First-principles data

- WSSe in P-3m1, two-dimensional (2D) nanosheet, 3 layers: PBE+D3(BJ) harmonic mean of the directional hole effective masses 0.673 m_e
- AlInO3 in R3c: GGA-PBEsol ε_s 13
- cristobalite-type BAsO4, point defect Ge_As, 1 in 5: GGA-PBEsol (remark: doubtful) mean dopant-site bond length (CN = 4) 1.754 Å
- antiperovskite Ni3CdC in Pm-3m: GGA-PBEsol unit-cell edge length a 3.812 Å [experimental value: a = 3.844 Å (cubic anti-perovskite)]
- GeSi3 in R3m, (11-20) surface, 5.8 Å film, hydrogen-capped: GGA-PBEsol surface formation energy with respect to the bulk and H2 molecules 0.212 J/m^2
- GaN, (10-10) surface, 5.6 Å film: GGA-PBE E_surf 1.4 J/m^2
- AuInO2 in R-3m, neutral Au interstitial, 28-atom cell, from the pure elements: MACE-MPA-0 (machine-learned potential) formation enthalpy 2.4 eV
- m-ZrO2, (001) surface, 7.8 Å film: HSE06@PBE computed band-gap energy 5.8 eV [experimental value: bulk ZrO2 (P21/c): band gap 5.5 eV]
- GeSi11 in P1, As substituting for Si (site 4 of 6), 1 in 33: GGA-PBE substitution energy E_sub 0.5 eV
- Y2PtZn in P4/mmm, neutral Zn vacancy, 32-atom cell, from the pure elements: MACE-MPA-0 (machine-learned potential) formation enthalpy 1.2 eV
- SnSi4Ge5 in Cm, point defect Sb_Si (site 1 of 4), 1 in 12: GGA-PBEsol (remark: doubtful) unit-cell edge length a 13.30 Å, c 9.811 Å
- CsKS in F-43m, (110) surface, 5.5 Å film: HSE06@PBE computed band-gap energy 2.6 eV
- NaCl-type ZnSe: DFT-LDA (remark: doubtful) N(E) within ~0.4 eV of E_F 0.277 states/eV per atom
- PtCuAl4 in Cmme: GGA-PBE average volume per atom 16 Å3/atom
- MgCdZnS3 in Cmc21: PBE+D3(BJ) ΔH_f -1.0 eV/atom
- LiS in P63/mmc: MACE-MPA-0 (machine-learned potential) ΔH_f -0.9 eV/atom
- SnGeSSe in P21/m, sheet, 2 layers: HSE06@PBE (remark: doubtful: the k-points may have missed a band edge, or a crossing of bands) electron affinity 3.6 eV
- Mg4ZnO5 in R-3m, point defect Li_Mg (site 2 of 2), 1 in 16: PET-OMat-S (machine-learned potential) substitution energy E_sub 2.0 eV
- In2GaAsP2 in Cc: GGA-PBEsol mean Ga–neighbor distance (4 nearest neighbors) 2.386 Å, mean In–neighbor distance (4 nearest neighbors) 2.576 Å
- Mg8S7Se in P3m1, point defect V_Mg× (site 8 of 8), 48-atom cell: GGA-PBEsol net spin magnetisation per cell 1.936 Bohr magnetons, maximum atom-resolved spin moment 0.274 Bohr magnetons
- Ge2N2O in Cmc21, (010) surface, 5.8 Å film: GGA-PBE valence band maximum below the vacuum level 6.4 eV
- Cd3HgS4 in Pm: GGA-PBE mean S–neighbor distance (4 nearest neighbors) 2.572 Å
- Hf5C2N3 in C2/m: r2SCAN meta-GGA N(E) within ~0.4 eV of E_F 0.227 states/eV per atom
- B2NP in R3m, (11-20) surface, 10.1 Å film: rSCAN (remark: doubtful: it includes the strain energy of another functional's geometry) E_surf 0.4 J/m^2
- MgLa2TiO6 in P21/c, (010) surface, 11.1 Å film: GGA-PBEsol ⟨d_NN⟩ 2.024 Å, extent of the slab's atomic coordinates along the surface normal 10.26 Å, shortest interatomic distance 1.825 Å
- Al, (110)-oriented slab, about 10 Å thick, with Co for the outermost Al: DFT-LDA N(E) within ~0.2 eV of E_F 0.642 states/eV per atom
- HP3-SiS2, (110) surface, 10.0 Å film: GGA-PBE E_surf 0.6 J/m^2
- VSSe in P63mc, sheet, 1 layer: DFT-LDA N(E) within ~0.2 eV of E_F 0.762 states/eV per atom, spin polarisation of the electronic states near the Fermi level -7.92 %, maximum atom-resolved spin moment 0.590 Bohr magnetons
- SnO2, (001)-oriented slab, about 8 Å thick: HSE06 hybrid DFT computed band-gap energy 2.0 eV
- NaAgCo2O4 in P-1: GGA-PBE computed band-gap energy 0.5 eV
- TiTaC in P3m1: GGA-PBEsol unit-cell edge length a 3.052 Å, c 4.881 Å, calculated density 10.15 g cm⁻³, ⟨d_NN⟩ 2.135 Å, shortest interatomic distance 2.120 Å
- cuprite Cu2O: GGA-PBEsol average volume per atom 13 Å3/atom [experimental value: volume 12.97 Å³/atom (diffraction)]